- W8SiC3 (R-3m): DFT (LDA) density of states within about 0.4 eV of the Fermi level 0.601 states/eV per atom
- Rh6PdCu (C2/m): HISS density of states within about 0.4 eV of the Fermi level 0.777 states/eV per atom
- MnCuCo4Sn2 (P4/mmm): WC density of states within about 0.4 eV of the Fermi level 0.976 states/eV per atom, spin polarisation near the Fermi level -17.32 %, largest spin moment on one atom 2.963 μB
- BaSrPdAg3Ga4 (I212121), +1.5% uniaxial strain along [001]: hybrid DFT (HSE06) density of states within about 0.4 eV of the Fermi level 0.441 states/eV per atom, energy relative to the unstrained cell 0.379 meV/atom, uniaxial stress, positive in tension 0.297 GPa
- Ba2Mg6SnSi2 (Cm): v2-sregTM density of states within about 0.4 eV of the Fermi level 0.383 states/eV per atom
- Zr6FeCd5 (Immm): r2SCAN-L density of states within about 0.4 eV of the Fermi level 0.759 states/eV per atom
- TaV3Ir2Co4 (Amm2): DFT (r2SCAN) density of states within about 0.4 eV of the Fermi level 0.868 states/eV per atom
- Ga4Al2N5Sb (Cm): BLYP (remark: doubtful) density of states within about 0.4 eV of the Fermi level 0.173 states/eV per atom
- Bi2SbS4 (Imma), -2% uniaxial strain along [100]: DFT (r2SCAN) density of states within about 0.4 eV of the Fermi level 0.300 states/eV per atom
- ZnV2O4 (R3m), spins alternating (11-20) planes: DFT-PBEsol (remark: doubtful: a label or description may not fit the structure that was computed) density of states within about 0.4 eV of the Fermi level 0.417 states/eV per atom, spin polarisation near the Fermi level 26.79 %, largest spin moment on one atom 1.136 μB, energy relative to the ferromagnetic start -103.9 meV per V atom [experiment: ZnV2O4 (Fd-3m): ordered moment 0.8 μB (for V)]
- In5AlN3P3 (P3m1): DFT (r2SCAN) density of states within about 0.4 eV of the Fermi level 0.052 states/eV per atom
- AlB2-type chromium diboride, -0.5% uniaxial strain along [0001]: DFT (LDA) density of states within about 0.4 eV of the Fermi level 0.654 states/eV per atom, largest spin moment on one atom 1.377 μB [experiment: unstrained CrB2 (hexagonal C32 (AlB2-type), P6/mmm): ordered moment 0.5 μB (single crystal, for Cr, neutron scattering)]
- Au4SnGeSb2 (Imma), Imma order with 62% unlike pairs: hybrid DFT (HSE06) density of states within about 0.4 eV of the Fermi level 0.380 states/eV per atom
- WTa3S8 (P-6m2): rev-vdW-DF2 density of states within about 0.4 eV of the Fermi level 0.494 states/eV per atom
- Au2SnSb (Imma): DFT (LDA) (remark: doubtful: the k-mesh, or the interpolation on it, may be too coarse) density of states within about 0.4 eV of the Fermi level 0.434 states/eV per atom
- IrPtRh4Ni2Al8 (Imm2), -4.5% uniaxial strain along [001]: DFT (r2SCAN) density of states within about 0.4 eV of the Fermi level 0.346 states/eV per atom, uniaxial stress, positive in tension -0.397 GPa